tetragonal In2ZrBr6 (I4/m) / hybrid DFT (HSE06) / calculated least direct gap 3.24 eV
beta-AlH3 / hybrid DFT (HSE06) / calculated least direct gap 4.56 eV; vs experiment: AlH3 (R-3c): optical gap 3.72 eV (powder, UV-vis diffuse reflectance absorption edge)
Ga2SnO4Cl2 (C2/m) / hybrid DFT (HSE06) / calculated least direct gap 2.28 eV
cubic Cs3KH4 (I-43m) / hybrid DFT (HSE06) / calculated least direct gap 3.34 eV
tetragonal BeAl2Se4 (I-4) / hybrid DFT (HSE06) / calculated least direct gap 3.28 eV
ThTe3 (P21/m) / hybrid DFT (HSE06) / calculated least direct gap 1.11 eV
orthorhombic Tl2U2O7 (Imma) / hybrid DFT (HSE06) / calculated least direct gap 3.53 eV
cotunnite-type SrCl2 (Pnma) / hybrid DFT (HSE06) / calculated least direct gap 6.73 eV; vs experiment: SrCl2 (Fm-3m): band gap 7.5 eV (Cl K and L2)